Simulation summary

PdNi [P4/nmm, tetragonal] was studied in PET-OMat-S (machine-learned potential), where its stiffness matrix element C44 equals 102.6 GPa, its ν (Hill average) equals 0.339, its longitudinal wave velocity of the polycrystalline aggregate equals 5.032 km s⁻¹, its transverse elastic wave velocity in the polycrystal equals 2.482 km s⁻¹ and its Debye temperature (elastic) equals 351.9 K.
Li$_{2}$NaPb [Fm-3m, cubic] was studied in PBEsol, where its stiffness matrix element C44 equals 23.77 GPa, its ν (Hill average) equals 0.224, its longitudinal wave velocity of the polycrystalline aggregate equals 3.059 km s⁻¹, its transverse elastic wave velocity in the polycrystal equals 1.824 km s⁻¹ and its Debye temperature (elastic) equals 218.1 K.
Al$_{4}$PAs$_{3}$ [P3m1, trigonal] was studied in PET-OMat-S (machine-learned potential), where its stiffness matrix element C44 equals 35.00 GPa, its ν (Hill average) equals 0.249, its Vickers hardness (empirical model) equals 6.250 GPa, its longitudinal wave velocity of the polycrystalline aggregate equals 6.121 km s⁻¹, its transverse elastic wave velocity in the polycrystal equals 3.539 km s⁻¹ and its Debye temperature (elastic) equals 412.2 K.
body-centered cubic Ta was studied in PBE, where its stiffness matrix element C44 equals 79.11 GPa, its ν (Hill average) equals 0.347, its longitudinal wave velocity of the polycrystalline aggregate equals 4.160 km s⁻¹, its transverse elastic wave velocity in the polycrystal equals 2.015 km s⁻¹ and its Debye temperature (elastic) equals 255.9 K. In the lab, it shows a C44 of 81.8 GPa (bcc, single crystal, 300 K, adiabatic), a Poisson's ratio of 0.35 (annealed), a longitudinal speed of sound of 4159 m/s (293 K), a transverse speed of sound of 2.03 km/s and a Debye temperature of 246 K (compiled low-temperature limit).
Within SevenNet-l3i5 (machine-learned potential), CoCuAg2 [P4/mmm] is found to have a stiffness matrix element C44 of 60.48 GPa.
BaCa2Sb2 [P-3m1] (on the lattice of BaCa2Bi2) was studied in PET-OMat-S (machine-learned potential), where its stiffness matrix element C44 equals 19.16 GPa.
Ga$_{2}$B$_{2}$PSb$_{3}$ [R3m, rhombohedral] was studied in MACE-MPA-0 (machine-learned potential), where its stiffness matrix element C44 equals 29.86 GPa.
Within PBEsol, Cd2AsI [R3m] is found to have a stiffness matrix element C44 of 2.89 GPa and a ν (Hill average) of 0.370.
Within PET-OMAD-S (machine-learned potential), PbSnC$_{2}$ [P-4m2, tetragonal] is found to have a stiffness matrix element C44 of 86.02 GPa, a ν (Hill average) of 0.258, a longitudinal wave velocity of the polycrystalline aggregate of 4.834 km s⁻¹, a transverse elastic wave velocity in the polycrystal of 2.762 km s⁻¹ and a Debye temperature (elastic) of 355.1 K.
Ga$_{2}$AlP$_{3}$ [I-4m2, tetragonal] was studied in GFN1-xTB (tight binding), where its stiffness matrix element C44 equals 48.47 GPa, its ν (Hill average) equals 0.269, its Vickers hardness (empirical model) equals 5.721 GPa, its longitudinal wave velocity of the polycrystalline aggregate equals 6.074 km s⁻¹, its transverse elastic wave velocity in the polycrystal equals 3.416 km s⁻¹ and its Debye temperature (elastic) equals 403.2 K.
rutile SnO$_{2}$ [P4$_{2}$/mnm, tetragonal] (starting from orthorhombic Pnnm) was studied in MACE-MPA-0 (machine-learned potential), where its stiffness matrix element C44 equals 86.02 GPa and its total energy with respect to the rutile-type structure equals 0.000 meV/atom. Measurements on it find a C44 of 103.1 GPa (single crystal, 300 K).
Fe$_{6}$PtNi [P-6m2, hexagonal] was studied in EAM (force field), where its stiffness matrix element C44 equals 39.87 GPa, its ν (Hill average) equals 0.390, its longitudinal wave velocity of the polycrystalline aggregate equals 4.224 km s⁻¹, its transverse elastic wave velocity in the polycrystal equals 1.796 km s⁻¹ and its Debye temperature (elastic) equals 266.8 K.
NbAs [I4$_{1}$md, tetragonal] was studied in PBEsol, where its stiffness matrix element C44 equals 92.56 GPa, its ν (Hill average) equals 0.272, its longitudinal wave velocity of the polycrystalline aggregate equals 6.125 km s⁻¹, its transverse elastic wave velocity in the polycrystal equals 3.427 km s⁻¹ and its Debye temperature (elastic) equals 440.3 K. Measurements on it find a Debye temperature of 450 K (Weyl semimetal phase, single crystal, calorimetric, thermal relaxation calorimetry).
Within PET-OMAD-S (machine-learned potential), CaSc$_{2}$Si$_{2}$ [P4mm, tetragonal] is found to have a stiffness matrix element C44 of 2.05 GPa.
Within LDA, TaNb3S8 [R3m] is found to have a stiffness matrix element C44 of 13.15 GPa.
Within PBE, W is found to have a stiffness matrix element C44 of 143.5 GPa. Experimentally, it has a C44 of 160.83 GPa (cubic, single crystal, 297 K).
Within SevenNet-l3i5 (machine-learned potential), BiNiO$_{3}$ [R3c, rhombohedral] (remark: doubtful: it relaxed to a cell whose proportions differ from the given one's by over 8%) is found to have a stiffness matrix element C44 of 57.02 GPa, a ν (Hill average) of 0.307, a longitudinal wave velocity of the polycrystalline aggregate of 4.607 km s⁻¹, a transverse elastic wave velocity in the polycrystal of 2.431 km s⁻¹ and a Debye temperature (elastic) of 346.0 K.
Within WC, Al is found to have a stiffness matrix element C44 of 40.95 GPa, a ν (Hill average) of 0.303, a longitudinal wave velocity of the polycrystalline aggregate of 6.989 km s⁻¹, a transverse elastic wave velocity in the polycrystal of 3.714 km s⁻¹ and a Debye temperature (elastic) of 489.2 K. In the lab, it shows a C44 of 28.5 GPa (cubic, single crystal, 298 K), a Poisson's ratio of 0.33 (cast), a longitudinal speed of sound of 6.42 km/s (polycrystal, 295 K), a transverse speed of sound of 3.08 km/s (293 K, isotropic solid) and a Debye temperature of 428 K (low-temperature value).
Ir was studied in PBE, where its stiffness matrix element C44 equals 259.6 GPa, its ν (Hill average) equals 0.237, its longitudinal wave velocity of the polycrystalline aggregate equals 5.413 km s⁻¹, its transverse elastic wave velocity in the polycrystal equals 3.179 km s⁻¹ and its Debye temperature (elastic) equals 430.6 K. Experiment gives it a C44 of 256 GPa (single crystal, 300 K), a Poisson's ratio of 0.26 (fcc, 293 K), a longitudinal speed of sound of 5.32 km/s (polycrystal), a transverse speed of sound of 3050 m/s, or 3.05 km/s (fcc) and a Debye temperature of 420 K (calorimetric, fit of specific heat).
Within PBEsol, SnSiGe$_{2}$ [P-4m2, tetragonal] is found to have a stiffness matrix element C44 of 49.19 GPa.
Within MACE-MPA-0 (machine-learned potential), HfW4C5 [P-6m2] is found to have a stiffness matrix element C44 of 143.5 GPa.
Within PET-OMat-S (machine-learned potential), CoPt$_{2}$Ni [R-3m, rhombohedral] is found to have a stiffness matrix element C44 of 77.88 GPa, a ν (Hill average) of 0.300, a longitudinal wave velocity of the polycrystalline aggregate of 4.584 km s⁻¹, a transverse elastic wave velocity in the polycrystal of 2.449 km s⁻¹ and a Debye temperature (elastic) of 341.9 K.
Sb$_{2}$Te$_{3}$ [R-3m, rhombohedral] was studied in PBE+D3(BJ), where its stiffness matrix element C44 equals 38.48 GPa.
CoRh$_{4}$Al$_{5}$ [P4/m, tetragonal] was studied in PET-OMat-S (machine-learned potential), where its stiffness matrix element C44 equals 110.5 GPa, its ν (Hill average) equals 0.285, its longitudinal wave velocity of the polycrystalline aggregate equals 6.365 km s⁻¹, its transverse elastic wave velocity in the polycrystal equals 3.490 km s⁻¹ and its Debye temperature (elastic) equals 490.8 K.
Within PET-MAD-S 1.6 (machine-learned potential), GaInN$_{2}$ [P4/mmm, tetragonal] is found to have a stiffness matrix element C44 of 162.8 GPa, a ν (Hill average) of 0.261, a longitudinal wave velocity of the polycrystalline aggregate of 6.895 km s⁻¹, a transverse elastic wave velocity in the polycrystal of 3.920 km s⁻¹ and a Debye temperature (elastic) of 581.9 K.
TlPbBr$_{3}$ [Pm-3m, cubic] (with the lattice vectors of KPbBr$_{3}$) was studied in r2SCAN, where its stiffness matrix element C44 equals 2.78 GPa and its ν (Hill average) equals 0.342.
Within PET-OMat-S (machine-learned potential), VMn$_{5}$Co$_{4}$ [P4/mmm, tetragonal] is found to have a stiffness matrix element C44 of 94.34 GPa.
Within PET-OMat-S (machine-learned potential), Sc$_{2}$YGa$_{2}$N$_{5}$ [R3m, rhombohedral] is found to have a stiffness matrix element C44 of 60.00 GPa, a ν (Hill average) of 0.346, a longitudinal wave velocity of the polycrystalline aggregate of 6.841 km s⁻¹, a transverse elastic wave velocity in the polycrystal of 3.318 km s⁻¹ and a Debye temperature (elastic) of 492.5 K.
Within PBE, Nb is found to have a stiffness matrix element C44 of 15.19 GPa. Measurements on it find a C44 of 28.69 GPa (298 K, ultrasonic pulse superposition).
Within GFN1-xTB (tight binding), Bi$_{5}$SbTe$_{6}$ [P3m1, trigonal] is found to have a stiffness matrix element C44 of 52.78 GPa.
Within PET-OMat-S (machine-learned potential), Nb4CrN5 [I4/mmm] (remark: not the ground state) is found to have a stiffness matrix element C44 of 72.73 GPa, a ν (Hill average) of 0.313, a longitudinal wave velocity of the polycrystalline aggregate of 7.532 km s⁻¹, a transverse elastic wave velocity in the polycrystal of 3.928 km s⁻¹ and a Debye temperature (elastic) of 593.9 K.
Pt3CoAl4 [R3] was studied in PET-OMat-S (machine-learned potential), where its stiffness matrix element C44 equals 73.43 GPa, its ν (Hill average) equals 0.312, its longitudinal wave velocity of the polycrystalline aggregate equals 5.005 km s⁻¹, its transverse elastic wave velocity in the polycrystal equals 2.614 km s⁻¹ and its Debye temperature (elastic) equals 359.4 K.